DFT results

crystal, space group, system, functional, remark, result, experimental value
ThOsH6, R-3m, +1% biaxial strain in the (10-10) plane, r2SCAN+rVV10, -, "energy relative to the unstrained cell 1.157 meV/atom; mean in-plane stress, positive in tension 2.130 GPa", -
MoW2Co, Ama2, -, DFT-PBEsol, -, net magnetic moment 0.30 μB/atom, -
orthorhombic Cu2SnTe3, Imm2, "biaxial ε_∥ = +1%, (010) plane", DFT-r2SCAN, -, lattice constant a 4.406 Å; lattice constant b 12.89 Å; lattice constant c 6.142 Å; density 5.982 g/cm³; mean distance to the nearest neighbour 2.620 Å; shortest distance from Cu to its first shell of neighbours 2.584 Å, "Cu2SnTe3 (Imm2): a = 4.274, b = 12.833 Å (powder XRD, on the paper's own axes); unstrained Cu2SnTe3 (cubic, F-43m): density = 6.29 g/cm³ (calculated from X-ray cell)"
rutile GeO2, P42/mnm, -, DFT-PBEsol, -, volume 9.4 Å³/atom, volume = 9.22 Å³/atom (diffraction)
SrLi2GeS2Se2, C2, -2% biaxial strain in the (001) plane, RS-DDH, -, calculated band gap 3.01 eV, -
rhombohedral TlTaF6, R-3m, -, DFT-r2SCAN, doubtful: two programs disagree under PBEsol, lattice constant c 7.803 Å, -
cubic AgZnSn, F-43m, -, DFT-PBEsol, without LO-TO splitting, highest zone-center phonon frequency 156 cm-1, -
monoclinic ordered Mg0.25Cd0.75Se, Cm, -, DFT-PBEsol, -, transverse speed of sound in a polycrystal 1.700 km/s; elastic Debye temperature 188.5 K, -